Calculated properties

| Compound | Symmetry | System | Theory | Remark | Result | measured |
|---|---|---|---|---|---|---|
| InGaAl2O6 | R3 | +0.8% (0001) biaxial strain | DFT (PBE) | doubtful | hole effective mass mh* harmonically averaged over directions 3.772 m_0 | - |
| ilmenite-type LiAsO3 | R-3 | - | DFT (PBEsol) | doubtful | hole effective mass mh* harmonically averaged over directions 3.045 m_0 | - |
| high tridymite (SiO2) | - | - | r2SCAN meta-GGA | doubtful | hole effective mass mh* harmonically averaged over directions 1.471 m_0 | - |
| TiSi7C8 | P3m1 | - | GLLB-SC | - | hole effective mass mh* harmonically averaged over directions 0.831 m_0 | - |
| La3YO6 | P3m1 | - | DFT (PBE) | doubtful | hole effective mass mh* harmonically averaged over directions 2.371 m_0 | - |
| GaAlAsP | Cm | - | LAK | - | hole effective mass mh* harmonically averaged over directions 0.378 m_0 | - |
| Cs2Sn2Cl3Br3 | P4mm | +1.6% biaxial strain in (110), no Poisson relaxation | DFT (PBEsol) | - | hole effective mass mh* harmonically averaged over directions 0.191 m_0; mean in-plane normal stress in the tension-positive convention 0.546 GPa | - |
| K5AgS3 | P-62m | - | DFT-LDA | doubtful | hole effective mass mh* harmonically averaged over directions 4.375 m_0 | - |
| HfSi2C3 | I-4m2 | - | r2SCAN meta-GGA | doubtful | hole effective mass mh* harmonically averaged over directions 0.626 m_0 | - |
| CuBr | - | free-standing 2D crystal, at the lattice parameters of CuI | LDA (VWN) | - | hole effective mass mh* harmonically averaged over directions 1.869 m_0 | - |
| ScAlN2 | R-3m | +3% strain applied along the [11-20] axis | optB88-vdW | - | hole effective mass mh* harmonically averaged over directions 0.487 m_0; energy difference ΔE with respect to the unstrained lattice 9.519 meV/atom; σ (uniaxial, tension positive) 9.908 GPa | - |
| B6P5N | Cm | [100]–[010] shear strain: +3% | r²SCAN+rVV10 | - | hole effective mass mh* harmonically averaged over directions 0.302 m_0 | - |
| YScAlN3 | Imm2 | +2.4% uniaxial strain along [001] | r2SCAN meta-GGA | - | hole effective mass mh* harmonically averaged over directions 0.406 m_0; energy difference ΔE with respect to the unstrained lattice 7.330 meV/atom; σ (uniaxial, tension positive) 8.429 GPa | - |
| InAlO3 | R3 | +1.5% (0001) biaxial strain | DFT (PBEsol) | doubtful | hole effective mass mh* harmonically averaged over directions 2.829 m_0 | - |
| Li3Te4TaO12 | P1 | -2.25% biaxial strain in (001), no Poisson relaxation | DFT (PBE) | - | hole effective mass mh* harmonically averaged over directions 2.646 m_0; mean in-plane normal stress in the tension-positive convention -1.549 GPa | - |
| WGePbO6 | P2 | under 1 GPa | DFT (PBEsol) | - | hole effective mass mh* harmonically averaged over directions 2.446 m_0 | - |
| TeGeO4 | Cmmm | - | PBE+D3 | - | hole effective mass mh* harmonically averaged over directions 0.565 m_0 | - |
| WMoSe2Te2 | P3m1 | - | DFT-LDA | - | hole effective mass mh* harmonically averaged over directions 1.165 m_0 | - |
| CdZn2Sc2O6 | R3m | - | DFT (PBEsol) | - | hole effective mass mh* harmonically averaged over directions 1.042 m_0 | - |
| In3AlN4 | C2/m | - | GLLB-SC | - | hole effective mass mh* harmonically averaged over directions 1.000 m_0 | - |
| Pb2HfTiO6 | I4mm | under 2.5 GPa | r2SCAN meta-GGA | - | hole effective mass mh* harmonically averaged over directions 0.523 m_0 | - |
| ScInN2 | C2/m | +0.8% uniaxial strain along [001] | DFT-LDA | - | hole effective mass mh* harmonically averaged over directions 0.522 m_0 | - |
| Ga4TeSe2S | - | sheet | DFT-LDA | - | hole effective mass mh* harmonically averaged over directions 0.218 m_0 | - |
| ZrSn2S6 | C2/m | -2.25% biaxial strain in (001), no Poisson relaxation | DFT (PBEsol) | - | hole effective mass mh* harmonically averaged over directions 0.625 m_0 | - |
| SiSSe | P3m1 | at the lattice parameters of GeSSe | PBE+D3(BJ) | - | hole effective mass mh* harmonically averaged over directions 0.498 m_0; Hill shear modulus 25.51 GPa; polycrystalline Young's modulus (Hill) 59.60 GPa; elastic constant C11 126.2 GPa; elastic constant C12 26.87 GPa | - |
| Cd3ZnSeTe3 | R3m | at 1 GPa | SCAN | - | hole effective mass mh* harmonically averaged over directions 0.211 m_0 | - |
| HfZrO4 | P4/mmm | under 2 GPa | mBJ | doubtful | hole effective mass mh* harmonically averaged over directions 0.771 m_0 | - |
| LaLuO3 | P3m1 | - | PBE+D3(BJ) | - | hole effective mass mh* harmonically averaged over directions 1.095 m_0 | - |
| Zn3Ga2O6 | R3m | [11-20]–[1-100] shear strain: +1.5% | DFT-LDA | - | hole effective mass mh* harmonically averaged over directions 0.889 m_0 | - |
| TiSiC2 | R3m | - | DFT (PBEsol) | - | hole effective mass mh* harmonically averaged over directions 1.370 m_0; Hill shear modulus 64.50 GPa; polycrystalline Young's modulus (Hill) 173.7 GPa; elastic constant C11 348.7 GPa; elastic constant C12 112.8 GPa | - |
| Hf3SiO8 | I-42m | - | DFT (PBE) | - | hole effective mass mh* harmonically averaged over directions 2.039 m_0 | - |
| WS2 | P63/mmc | +1.2% (0001) biaxial strain | DFT-LDA | - | hole effective mass mh* harmonically averaged over directions 0.591 m_0 | WS2 (single layer, P63/mmc): hole mass = 0.4 m_e (monolayer, film, 110 K, ARPES) |